First-principles data

Crystal & Symmetry & System & Theory & Remark & Result & measured \\
\hline
Fe$_{4}$Co$_{3}$Pt & Cmmm & under uniaxial strain of +1% in the [010] direction & MACE-MPA-0 (machine-learned potential) & - & mean atomic volume 12.3 Å3/atom & - \\
CsScBr$_{2}$Cl & P4/mmm & +1.5% biaxial strain parallel to (110) & GGA-PBEsol & - & a-axis length 5.368 Å; cell parameter along the c axis 5.127 Å; crystallographic density D$_{x}$ 4.195 g/cm3; mean nearest-neighbor separation 2.841 Å; minimum first-shell distance around Sc 2.563 Å; longest Sc bond length in the first coordination shell 2.684 Å & - \\
Co3InSnS2 & R-3m & - & HSE06 hybrid DFT & - & theoretical E$_{gap}$ 0.89 eV & - \\
Sc$_{4}$YN$_{5}$ & I4/mmm & under uniaxial strain of -0.5% in the [001] direction & PET-OMat-S (machine-learned potential) & - & mean atomic volume 12.2 Å3/atom & - \\
Pt$_{2}$Fe$_{3}$ & Immm & - & GGA-PBEsol & - & DOS at the Fermi level 0.924 states/eV per atom; spin polarization ratio near the Fermi energy -60.56 %; highest spin moment of any atom 2.854 Bohr magnetons & - \\
spinel Y$_{2}$CdS$_{4}$ & Fd-3m & +0.5% biaxial strain parallel to (001) & GGA-PBEsol & without LO-TO splitting & highest-frequency Γ mode without LO–TO splitting 330 cm⁻¹ & - \\
W$_{5}$Mo$_{2}$ & Fmmm & +1.5% biaxial strain parallel to (001) & GGA-PBE & - & a-axis length 3.226 Å; b lattice parameter 4.561 Å; cell parameter along the c axis 31.11 Å; crystallographic density D$_{x}$ 16.12 g/cm3; mean nearest-neighbor separation 2.744 Å; minimum first-shell distance around Mo 2.740 Å & - \\
4H-ZnSe & P63mc & +1.2% biaxial strain in the (0001) plane & Stillinger-Weber (force field) & - & energy relative to the unstrained structure 2.359 meV per atom; mean in-plane stress σ$_{∥}$ (positive = tensile) 1.396 GPa & - \\
Hf$_{2}$MnCo & P4/mmm & ordering with P4/mmm symmetry, 33% of pairs unlike & RPBE & - & DOS near E$_{F}$ (about ±0.4 eV) 0.680 states/eV per atom & - \\
ZnSiO3 & C2/m & +2% uniaxial strain along [010] & rigid-ion Morse (force field) & doubtful: it relaxed to a cell whose proportions differ from the given one's by over 8% & mean atomic volume 10.8 Å3/atom & unstrained ZnSiO3 (C2/c): volume 11.05 Å³/atom (diffraction) \\
monoclinic rubidium tantalate & - & under uniaxial strain of +2.4% in the [010] direction & HSE06@PBE & - & theoretical E$_{gap}$ 5.31 eV & - \\
Hf3CN2 & P6322 & +0.8% biaxial strain in the (0001) plane & r2SCAN meta-GGA & - & mean atomic volume 12.0 Å3/atom & - \\
lead iodide & - & two-dimensional crystal, in-plane strain: -1%, biaxial & GGA-PBE & - & IP 6.41 eV & - \\
Ag2Ga2SSe3 & P3m1 & on the lattice of In2Ga2SSe3 & r²SCAN+D4 & - & DOS near E$_{F}$ (about ±0.2 eV) 0.404 states/eV per atom & - \\
NiPd3 & Pm-3m & on the lattice of Al3Ni & GGA-PBE & doubtful & Fermi-surface average of v$_{F}$ 2.547 10⁵ m/s & - \\
VSnSe4 & P-3m1 & -3.6% biaxial strain in the (0001) plane & DFT-LDA & - & magnetic moment 0.13 μB/atom & - \\